DFT-r2SCAN predicts that the (010) face of TaPO in #14 (11.4 Å thick) (remark: doubtful: it includes the strain energy of another functional's geometry) has a surface energy γ of 1.20 J/m².
DFT-PBEsol predicts that Au8Pd4InBi3 in #139 has a theoretical density of 15.46 g/cm3, an average nearest-neighbor distance ⟨d_NN⟩ of 2.837 Å, a length of lattice vector a of 8.138 Å, a lattice parameter c of 8.898 Å, a mean interatomic distance between indium and its 12 nearest neighbouring atoms of 2.911 Å and a mean interatomic distance between bismuth and its 12 nearest neighbouring atoms of 2.989 Å.
DFT-r2SCAN predicts that the (100) face of Pt4Pd in #12 (12.0 Å thick) has a DOS near E_F (about ±0.2 eV) of 1.660 states/eV per atom.
r2SCAN+rVV10 predicts that Re2MoO9 in P-3m1 has a volume per atom of 13.4 A^3/atom.
DFT-PBE gives the (110) face of CoAg in #129 (7.7 Å thick) (remark: doubtful: it includes the strain energy of another functional's geometry) a surface energy γ of 1.32 J/m².
GFN1-xTB (tight binding) predicts that SnSi3GeC5 in #20 has a Hill shear modulus of 115.5 GPa, an E_Hill of 288.1 GPa, a maximum zone-centre vibrational frequency of the computational cell of 807.7 cm-1, an enthalpy of mixing ΔH_mix from the I-4m2 end members SnSi4C5 and SnGe4C5 of -50.71 meV/atom, a ν (Hill average) of 0.247 and a theoretical Vickers hardness (H_v, empirical model) of 17.45 GPa.
DFT-PBEsol predicts that Hf2ZrNbO8 in #38 (remark: doubtful) has a DOS near E_F (about ±0.4 eV) of 0.304 states/eV per atom.
DFT-PBE gives HfZrTi2O8 in #21 a maximum zone-centre vibrational frequency of the computational cell of 820.6 cm-1.
DFT-PBEsol gives Hg3S2Se in #119 a volume per atom of 26.6 A^3/atom.
DFT-PBE predicts that the (110) face of ordered Sc0.6In0.4N in #139 (4.6 Å thick) has a conduction band minimum below the vacuum level of 3.58 eV.
DFT-PBE gives the (100) face of TiNbB2 in #31 (7.7 Å thick) an average nearest-neighbor distance ⟨d_NN⟩ of 2.047 Å, a slab thickness between the outermost nuclei of 6.223 Å and a minimum nearest-neighbour distance of 1.736 Å.
DFT-PBE predicts that the (11-20) face of CoPd in #166 (5.4 Å thick) has a net magnetic moment μ of 1.13 μB/atom.
DFT-PBE predicts that C54 TiGe2 in Fddd has a volume per atom of 16.1 A^3/atom. Experimentally, it has a volume of 15.97 Å³/atom (diffraction).
DFT-PBEsol predicts that the (100) surface of MnP-type PtGe in Pnma (5.7 Å film) has a DOS near E_F (about ±0.2 eV) of 0.582 states/eV per atom.
DFT-r2SCAN gives Cd3Ga2GeO8 in Cm an electron effective mass m* of 0.22 mₑ.
WC predicts that the (010) face of ordered Sb2Se1.5Te1.5 in #12 (6.2 Å thick) (remark: doubtful: it includes the strain energy of another functional's geometry) has a surface energy γ of 0.57 J/m².
PET-OMat-S (machine-learned potential) gives Y2Zn17 in #166 a formation energy from the elements of -0.24 eV/atom. When it is measured, the formation enthalpy is -533 kJ/mol (298 K, Zn vapour pressure).
GFN1-xTB (tight binding) predicts that a neutral C monovacancy (VC) in Ge3C in #160 (28 atoms per supercell) has a DOS near E_F (about ±0.4 eV) of 0.244 states/eV per atom.
DFT-PBEsol gives the (111) face of Sr2CoH6 in #225 (17.2 Å thick) a DOS near E_F (about ±0.2 eV) of 0.204 states/eV per atom.
SCAN predicts that Sc incorporated on the vanadium sublattice (Sc(V)) in rock-salt VC in #225 (on 1 of 16 sublattice sites) has a DOS near E_F (about ±0.4 eV) of 0.526 states/eV per atom.
rev-vdW-DF2 predicts that the (10-10) surface of 2H-SiC in P63mc (10.7 Å film, hydrogen-capped) has a conduction band minimum below the vacuum level of 2.27 eV.
SevenNet-l3i5 (machine-learned potential) predicts that MgSn2O5 in #63 has a volume per atom of 13.5 A^3/atom.
DFT-r2SCAN predicts that Ca2SnGe2 in #127 has a DOS near E_F (about ±0.4 eV) of 0.356 states/eV per atom.
optB88-vdW gives TaW3Si8 in P4/mmm a DOS near E_F (about ±0.4 eV) of 0.221 states/eV per atom.
DFT-HSE06 predicts that the (110) face of AlSb in #216 (8.7 Å thick) has a conduction band minimum below the vacuum level of 3.98 eV. In the lab, the (110) surface of AlSb (F-43m) shows an electron affinity of 3.65 eV (single crystal, (110) face, photoelectric threshold minus gap).
DFT-PBEsol gives the (110) surface of Ni3Sn2Bi2 in C2/m (3.9 Å film) an average nearest-neighbor distance ⟨d_NN⟩ of 2.509 Å, a slab thickness between the outermost nuclei of 3.184 Å and a minimum nearest-neighbour distance of 2.482 Å.
PBE0@PBE predicts that In2GaAlN4 in #8 has a calculated band gap E_g of 2.67 eV.
DFT-PBEsol gives ordered In0.5Al0.5N in #122 a calculated smallest direct gap of 1.384 eV. Measurements on In0.5Al0.5N (alloy, wurtzite, P63mc) find an optical gap of 2.56 eV (film, sputtered on sapphire, degenerate n-type 10^20-10^21 cm-3, Burstein-Moss shifted).
DFT-PBEsol predicts that C incorporated on the N sublattice (CN) in willemite-II Si3N4 in #220 (on 1 of 16 sublattice sites) has a ΔE_sub of 3.40 eV.
LAK gives Ag incorporated on the Zn sublattice (AgZn) (site 4 of 6) in ordered Mg0.25Zn0.75O in #156 (with 16.7% silver) a total spin magnetic moment of the cell of 1 μB and a largest on-site spin moment of 0.536 μB.
DFT (LDA) gives Bi2Te3 in #166 a calculated band gap E_g of 0.23 eV. Experiment gives it a band gap of 0.15 eV (rhombohedral tetradymite, spectroscopy).
rev-vdW-DF2 gives GeBiSbTe4 in #160 a volume per atom of 31.9 A^3/atom.